Calculated properties

Experimentally, Ag (Fm-3m) at ambient pressure has a volume of 16.87 Å³/atom (diffraction). With AM05, we obtain for Ag (space group Im-3m) (at 7.5 GPa) a volume per atom of 16.0 A^3/atom.